DFT results

| Compound | Space group | System | Functional | Remark | V/N [Å³ per atom] | experimental value |
|---|---|---|---|---|---|---|
| Cs2SrS2O8 | R-3m | - | DFT (PBEsol) | - | 16 | - |
| V5Ga | P2/m | - | DFT (r2SCAN) | - | 13 | - |
| Ta3Ru | Pm-3n | - | PET-OMAD-S (machine-learned potential) | - | 17 | - |
| ordered Cs1.5K0.5AuP | Pm | - | optB88-vdW | - | 34 | - |
| Al2PtPd | P4/mmm | - | TM | - | 14 | - |
| Ag4RhNi | I422 | - | DFT (PBEsol) | - | 16 | - |
| ordered Mg0.5Zn0.5S0.75Te0.25 | Amm2 | -3.6% uniaxial strain along [010] | hybrid DFT (HSE06) | - | 23 | - |
| LiBaOH | P4/nmm | - | r²SCAN+D4 | - | 14 | - |
| TeSe3O | P1 | +2% biaxial strain in the (010) plane | r²SCAN+D3(BJ)-ATM | - | 27 | - |
| Be2Cd3STe4 | Imm2 | at 8 GPa | DFT (PBEsol) | - | 24 | - |
| ordered Hg0.8Zn0.2S0.2Se0.8 | R3m | - | DFT (PBEsol) | - | 27 | - |
| CuAgPb2N2O2 | Pm | - | hybrid DFT (HSE06) | doubtful: it relaxed to a cell whose proportions differ from the given one's by over 8% | 19 | - |
| MgF2 | Pa-3 | at 8 GPa | DFT (PBEsol) | - | 9 | MgF2 (P42/mnm) at ambient pressure: volume = 10.88 Å³/atom (diffraction) |
| ordered GaSe0.5S0.5 | P1 | - | r²SCAN+D3(BJ) | - | 23 | - |
| BaAuIn3 | I4mm | - | DFT (PBEsol) | - | 27 | - |
| NaLuS2 | R-3m | -1.5% biaxial strain in the (0001) plane | rev-vdW-DF2 | - | 21 | unstrained NaLuS2 (R-3m): volume = 21.49 Å³/atom (293 K, diffraction) |